First-principles data

At the r²SCAN level, SnAl2 in Pnnm shows a N(E) within ~0.2 eV of EF of 0.437 states/eV per atom. At the GGA-PBEsol level, Al4As3P in P-43m shows a mean atomic volume of 22.2 A^3/atom. At the DFT-LDA level, trigonal TaNbVN₃ in No. 156 (+1% uniaxial strain along [1-100]) shows a N(E) within ~0.2 eV of EF of 0.131 states/eV per atom, an energy difference ΔE with respect to the unstrained lattice of 1.641 meV atom⁻¹ and an applied uniaxial stress (σ > 0 for tension) of 5.499 GPa. At the DFT-LDA level, monoclinic ordered InGa₀.₅Al₀.₅O₃ in No. 8 shows a me* of 0.22 m0. At the GGA-PBEsol level, monoclinic Li₂H₂PCl in No. 6 (remark: doubtful: it includes the strain energy of another functional's geometry) shows a heat of formation of -0.66 eV atom⁻¹. At the r²SCAN level, monoclinic Cu₂SnS₃ in No. 8 (+2% uniaxial strain along [100], other dimensions held) shows an average nearest-neighbor distance ⟨dNN⟩ of 2.319 Å, a shortest S–neighbor distance in the first coordination shell of 2.258 Å and a maximum distance from S to its first-shell neighbors of 2.540 Å. At the DFT-LDA level, a sheet of WSSe shows a calculated E_gap of 1.89 eV. At the DFT-LDA level, trigonal ordered MoSe₁.₅Te₀.₅ in No. 156 (-1.2% uniaxial strain along [11-20]) shows a calculated lowest direct band-gap energy E_dir of 1.165 eV. Experiment gives MoSe1.5Te0.5 (alloy, P63/mmc) an optical gap of 1.42 eV (1 layer, photoluminescence peak). According to GGA-PBEsol, tetragonal KMgAs in No. 129 (on the lattice of KMgSb) (remark: without LO-TO splitting) has a highest Γ-point phonon frequency of 264 cm-1. At the GGA-PBEsol level, trigonal ordered In₀.₅Ga₀.₅P₀.₅As₀.₅ in No. 156 shows a unit-cell edge length a of 4.069 Å, a c-axis length of 6.707 Å, a ρ of 5.015 g/cc and an average nearest-neighbor distance ⟨dNN⟩ of 2.432 Å. At the MACE-MPA-0 (machine-learned potential) level, tetragonal K₃PtO₂ in No. 136 (remark: without LO-TO splitting) shows a highest Γ-point phonon frequency of 536 cm-1. At the PBE+U level, Na3IrMn2O6 in C2/m shows a mean atomic volume of 11.6 A^3/atom. At the GGA-PBEsol level, A15 Mo₃Ir (+0.75% biaxial strain in the (110) plane) shows a N(E) within ~0.2 eV of EF of 1.192 states/eV per atom, an energy difference ΔE with respect to the unstrained lattice of 2.402 meV atom⁻¹ and a mean in-plane stress (negative in compression) of 3.422 GPa. At the r2SCAN+D4 level, TeBr2 in P42/mnm (at 1 GPa) (remark: doubtful) shows a me* of 0.49 m0. According to SCAN, orthorhombic ordered Hf₀.₇₅Ti₀.₂₅O₂ in No. 38 (remark: doubtful: it includes the strain energy of another functional's geometry) has a heat of formation of -3.71 eV atom⁻¹. At the GGA-PBEsol level, monoclinic TaCr₃VN₅ in No. 8 shows a N(E) within ~0.2 eV of EF of 0.692 states/eV per atom. At the GGA-PBEsol level, monoclinic TaVO₅ in No. 11 (+1% uniaxial strain along [100], other dimensions held) shows a me* of 2.36 m0. According to SevenNet-0 (machine-learned potential), TiGeO4 in P-4m2 has a mean atomic volume of 10.3 A^3/atom. According to GGA-PBEsol, L10 PtNi (at 4 GPa) has a N(E) within ~0.2 eV of EF of 1.884 states/eV per atom. At the rev-vdW-DF2 level, monoclinic ordered TiSnS₂.₅Se₁.₅ in No. 6 (-1.6% uniaxial strain along [100]) shows a mean atomic volume of 22.2 A^3/atom. According to GGA-PBE, orthorhombic ordered SnS₀.₂₅Se₀.₃₇₅Te₀.₃₇₅ in No. 25 (-2% biaxial strain in the (010) plane) has a mean atomic volume of 28.9 A^3/atom. At the revPBE level, Mg3ZnSe4 in Cmmm (remark: doubtful) shows a harmonic average of the effective mass of holes over crystal directions of 0.591 m0. At the PET-OMat-S (machine-learned potential) level, monoclinic Hf₂CN in No. 12 (R-3m order) shows an energy per atom referenced to the C2/m atomic arrangement of -6.594 meV atom⁻¹. At the r²SCAN level, trigonal Al₂NP in No. 156 (+4.5% shear strain between [0001] and [1-100]) (remark: without LO-TO splitting) shows a highest Γ-point phonon frequency of 665 cm-1.